Simulation summary

Compound; Symmetry; System; Method; Remark; Result; experiment
monoclinic GaAsO₄ (gallium(III) arsenate); P2₁/c; -; r2SCAN+rVV10 with independent particles and HSE06's gap, where absorption reaches 1 per μm; 0.71 eV above the gap; optical absorption edge taken at α = 1 μm⁻¹ 3.92 eV; -
orthorhombic SrCu₂O₃; Pmmm; -; r2SCAN meta-GGA; -; formation energy -1.52 eV per atom; -
monoclinic PdTe₃Se₂; Cm; spin-unpolarized; r2SCAN+rVV10; -; average volume per atom 25.7 Å³ per atom; -
monoclinic KNa₄(CN₂)₂(N₃); C2/m; -; r2SCAN meta-GGA; -; computed band gap 3.34 eV; -
tetragonal Ni₅GaAs; P4/mmm; -; r2SCAN meta-GGA; -; "mass density 8.73 g/cm³; energy relative to competing phases -22 meV/atom; cohesive energy 4.42 eV per atom; total DOS at the Fermi energy 0.15 per eV per atom"; -
Li4Ta2O5; Pmma; -; r2SCAN+rVV10 with independent particles and HSE06's gap; -; "independent-particle electronic dielectric constant 5.76; polarization anisotropy of the absorption onset 0.30 eV; maximum theoretical power conversion efficiency (PCE) of a solar absorber layer 500 nm thick 26.1 %; absorption coefficient at 589 nm 3.66 per μm"; -
Nb2CSe2; P-3m1; -; r2SCAN, from the optical spectrum; -; Drude plasma energy ħω_p 3.07 eV; -
hexagonal CoGe (cobalt monogermanide); P6̄2m; -; r2SCAN meta-GGA; -; "mass density 8.09 g/cm³; energy relative to competing phases 31 meV/atom; cohesive energy 4.38 eV per atom; total DOS at the Fermi energy 0.27 per eV per atom"; CoGe (Ni3Sn4 type, C2/m): density 8.24 g/cm³ (pycnometric)
monoclinic IrNbO₂Cl₄; C2/m; -; derived from perturbation theory for the dielectric response (r2SCAN); -; "largest principal refractive index 2.52; largest principal Born effective charge of Nb 9.10 e"; -
hexagonal BiAlTeO₆; P6₃22; -; HSE06 hybrid DFT; -; magnetic moment 0.00 μ_B/atom; -
ScVO4; Cmcm; temperature: 300; Boltzmann equation in PET-OMat, on a structure that the potential relaxed and DFT didn't; -; "average κL at 300 K (MLIP, BTE) 8.12 W/(m K); κL along the highest-κL direction (BTE, MLIP, 300 K) 9.92 W/(m K); LTC in the most thermally resistive direction at 300 K from the phonon Boltzmann equation with MLIP force constants 6.66 W/(m K); MLIP-based Boltzmann-transport lattice thermal conductivity anisotropy (highest/lowest direction) at 300 K 1.49; average lattice thermal conductivity without isotope scattering at 300 K from the Boltzmann transport equation with a machine-learned interatomic potential 8.13 W/(m K); mean relative phonon linewidth at 300 K (BTE, machine-learning potential) 1.8 %"; -
tetragonal CaGaAlS₄; I4̄; -; r2SCAN meta-GGA; -; "hydrostatic piezoelectric charge coefficient 0.0 pC/N; max. piezoelectric shear coefficient d_shear 82.3 pC/N; maximum thickness-shear mode (TSM) coupling k² 23.7 %"; -
cubic Ni₃MnO₄; Pm3̄m; -; PBEsol, harmonic; -; "lowest non-acoustic phonon frequency at Γ using the PBEsol functional (negative values denote imaginary modes) 90 cm⁻¹; highest Γ-point phonon frequency without LO-TO splitting (PBEsol) 456 cm⁻¹; PBEsol frequency of the softest cell-doubling mode (negative values denote imaginary modes) -308 cm⁻¹; PBEsol frequency of the most unstable phonon mode (negative, or 0 if no mode is unstable) -308 cm⁻¹; highest phonon frequency calculated with PBEsol 456 cm⁻¹"; -
triclinic Na₃CrO₃F₃; P1; spin-unpolarized; r2SCAN+rVV10; -; average volume per atom 14.0 Å³ per atom; -
Rb2NaBiBr6; Fm-3m; -; HSE06 hybrid DFT; -; computed direct band gap 4.11 eV; -
Na2Si2O5; R32; -; r2SCAN meta-GGA; -; "mass density 2.37 g/cm³; energy relative to competing phases 67 meV/atom; cohesive energy 5.52 eV per atom"; Na2Si2O5 (amorphous): density 2.486 g/cm³
BaPtSi3; I4mm; -; r2SCAN meta-GGA; -; "logarithmic average phonon frequency ω_log in r2SCAN 21.2 meV; r2SCAN London penetration depth λL in the clean limit 52 nm; ξ0 (clean limit, r2SCAN) 287 nm; relative spread of the superconducting gap Δk across the Fermi surface in r2SCAN 48 %; λ⟨ω²⟩ (r2SCAN) 356 meV²"; -
cubic TiCuAuZn; F4̄3m; -; r2SCAN meta-GGA; -; magnetic moment 0.00 μ_B/atom; -
La3LuSe6; Pnnm; -; r2SCAN+rVV10; -; static k value 18.9; -
TiTa8; I4/mmm; -; r2SCAN meta-GGA; -; "mass density 15.40 g/cm³; cohesive energy 7.56 eV per atom; total DOS at the Fermi energy 1.52 per eV per atom"; -
rhombohedral K₄Au₇Ge₂; R3̄m; -; r2SCAN meta-GGA; -; average volume per atom 26.4 Å³ per atom; volume 25.47 Å³/atom (diffraction)
SrMg7P; I4mm; wavelength: 532, thickness: 10; GGA-PBEsol; -; "b* (yellowness/blueness) 1; C* (CIE L*C*h) 2; fraction of incident solar radiation absorbed by a flat surface 25 %; visible light transmission (VLT) at 10 nm film thickness 25 %; hyperbolic window width ΔE 0.00 eV; reflectance difference between polarizations at 532 nm 11 points"; -
cubic Ba₂PdZrO₆; Fm3̄m; -; r2SCAN meta-GGA; -; "ion-clamped dielectric constant 6.43; lowest optic-mode frequency ω_opt,min 120 cm⁻¹; maximum zone-center phonon frequency with LO-TO splitting 749 cm⁻¹; largest principal refractive index 2.54; largest principal Born effective charge of Zr 7.61 e"; -
rhombohedral In₂CrVO₆; R3; -; r2SCAN+U; the magnetic order is undecided; magnetic moment 0.50 μ_B/atom; -